Calculated properties

A S dopant on an O site (S_O) (5-fold site) in Li₂SrTa₂O₇ in I4/mmm (1 out of 14) was studied in DD-RSH-CAM, where its theoretical maximum gap around the Fermi energy equals 4.077 eV and its theoretical HOMO-LUMO gap equals 4.077 eV. When undoped Li2SrTa2O7 (I4/mmm) is measured, the band gap is 3.9 eV (powder, diffuse reflectance). Within PET-OMat-S (machine-learned potential), a neutral Mn-on-Co antisite defect (Mn_Co) in inverse Heusler Mn₂CoSb (32-atom supercell, elemental reference states) is found to have a formation enthalpy of 0.1 eV. PdCo2Ge2 in P4/mbm was studied in CHGNet 0.3.0 (machine-learned potential), where its volume equals 13 Å³ per atom. A 2D sheet of RhSbSe₄ in C2/m (1-layer) was studied in N12, where its CBM depth below vacuum equals 4.5 eV. Neutral interstitial B (Bᵢ) in Sc₃AlO in Pm3̄m (40-atom supercell, elemental reference states) was studied in DFT (PBEsol), where its formation enthalpy equals 0.5 eV. Within DFT (PBEsol), double perovskite Sc₂MnNiO₆(010) surface (t_film = 5.3 Å) (remark: not the ground state) is found to have a maximum site-projected spin moment of 2.430 μB. A Pd dopant on a Ge site (Pd_Ge) in tetragonal Cu₂CdGeSe₄ (1 out of 5) was studied in DFT (r2SCAN), where its energy of substitution equals 1.2 eV. BaLa₂Zn₃(101) surface in P4/mmm (t_film = 14.3 Å) was studied in DFT (PBEsol), where its DOS near EF (about ±0.2 eV) equals 0.959 states/eV per atom. An Ir dopant on a Co site (Ir_Co) (site 2 of 3) in Sr₂RuCo₃Ge₄ in C222 (1 out of 9) was studied in PET-OMat-S (machine-learned potential), where its energy of substitution equals -0.6 eV. Within rev-vdW-DF2, the (010) surface of WIrO4 in Cmmm (13.4 Å film) is found to have a DOS near EF (about ±0.2 eV) of 0.338 states/eV per atom. A Cd dopant on an Al site (Cd_Al) (site 5 of 5) in Ag₃Al₅ in P4mm (1 out of 20) was studied in DFT (r2SCAN), where its DOS near EF (about ±0.4 eV) equals 0.263 states/eV per atom. Within DFT (PBEsol), a Nb dopant on a W site (Nb_W) in WMn₂Si in Fm3̄m (1 out of 8) is found to have an energy of substitution of -0.4 eV. Within TASK, an As dopant on a S site (As_S) (site 1 of 2) in ZrS₂ in P6₃mc (1 out of 16) (remark: doubtful) is found to have a net μ_spin per cell of 0.999 μB. Within hybrid DFT (HSE06), Sr2MoW3S12 in C2 (remark: doubtful: it includes the strain energy of another functional's geometry) is found to have an E_mix (ref. SrW₂S₆ and SrMo₂S₆, both C2/m) of -1.216 meV/atom. Within DFT (r2SCAN), UOs₂ in P6₃/mmc is found to have a DOS near EF (about ±0.4 eV) of 1.581 states/eV per atom. Within DFT (LDA), SrCa₂Zn₂ in P4/mbm is found to have an E_f of -0.2 eV/atom. A neutral Mg-on-Sn antisite defect (Mg_Sn) in Mg₃Zn₂Sn in P4/mmm (supercell of 54 atoms) was studied in optB88-vdW, where its DOS near EF (about ±0.4 eV) equals 0.370 states/eV per atom. Pt₅PdCu₆(001) surface in P2/m (t_film = 13.0 Å) was studied in DFT (r2SCAN), where its DOS near EF (about ±0.2 eV) equals 0.822 states/eV per atom. Within hybrid DFT (HSE06), a neutral Ru-on-Fe antisite defect (Ru_Fe) (site 1 of 3) in Sr₄RuFe₃O₁₂ in P4/mmm (supercell of 40 atoms) (remark: doubtful: the cells may be in different spin or electronic states, so their differences needn't come from the stated change) is found to have a DOS near EF (about ±0.4 eV) of 0.003 states/eV per atom and a net μ_spin per cell of 32 μB. Within DFT (r2SCAN), Cd₄HgS₂Se₃ in R3m is found to have an E_f of -0.7 eV/atom. Within DFT (r2SCAN), Hf₄Rh₃Zn in I4/mmm is found to have a theoretical band gap Eg of 0.0 eV. Within DD-r²SCANH, AgAlSe₂ in P4̄m2 is found to have a theoretical maximum gap around the Fermi energy of 2.266 eV and a theoretical HOMO-LUMO gap of 2.266 eV. When AgAlSe2 (chalcopyrite, I-42d) is measured, the band gap is 2.55 eV. Within DFT (r2SCAN), a neutral vacant B site (Va_B) in Al₂BAs₃ in I4̄m2 (supercell of 30 atoms) is found to have an avg. 1NN radial relaxation around the defect (+ outward, − inward) of 0.127 Å and a largest displacement of a host atom of 0.208 Å. Mg₆ZnHgSe₆Te₂ in Cm was studied in PET-OMAD-S (machine-learned potential), where its isotropic shear modulus μ (Hill approximation) equals 13.60 GPa, its Hill-averaged Young's modulus equals 37.00 GPa, its highest zone-center phonon frequency of the computed cell equals 295.9 cm-1, its E_mix (ref. Mg₃ZnSe₃Te and Mg₃HgSe₃Te, both Pm) equals 0.521 meV/atom, its VRH Poisson's ratio equals 0.360 and its longitudinal acoustic velocity (polycrystalline average) equals 3.805 km s⁻¹. CdSnO₃(010) surface in P2₁/m (t_film = 9.8 Å) was studied in hybrid DFT (HSE06), where its E_vac − E_VBM equals 6.8 eV. Mn₄LiCo₇Si₄ in Fd3̄m (dopants far apart) was studied in SevenNet-0 (machine-learned potential), where its defect–defect interaction energy (negative if attractive) equals -0.204 eV. MgPd₃P in P2₁/m was studied in DFT (PBEsol), where its volume equals 15 Å³ per atom. Within HISS, a (111) surface slab of Pt (≈9 Å thick, Pt → Co substitution at the outermost Pt sites) is found to have a theoretical band gap Eg of 0.0 eV. Mg₄Au₃As(101̄0) surface in R3̄m (t_film = 6.7 Å) was studied in MS-B86bl (remark: doubtful: it includes the strain energy of another functional's geometry), where its E_surf equals 0.8 J/m^2. Fr₂SbAs₂ in C2/m was studied in DFT (PBEsol), where its directionally averaged hole effective mass (harmonic mean) equals 0.436 m0 and its E_mix (ref. Fr₂Sb₃ and Fr₂As₃, both Fmmm) equals 14.30 meV/atom. Within DFT (r2SCAN), a neutral As-on-Rh antisite defect (As_Rh) (12-fold site) in SrRh₆As₄ in P6̄m2 (supercell of 33 atoms) is found to have an avg. 1NN radial relaxation around the defect (+ outward, − inward) of 0.037 Å and a largest displacement of a host atom of 0.176 Å. InGa₄As₅(010) surface in Cm (t_film = 8.1 Å) was studied in r²SCAN+D3(BJ), where its E_vac − E_VBM equals 5.2 eV.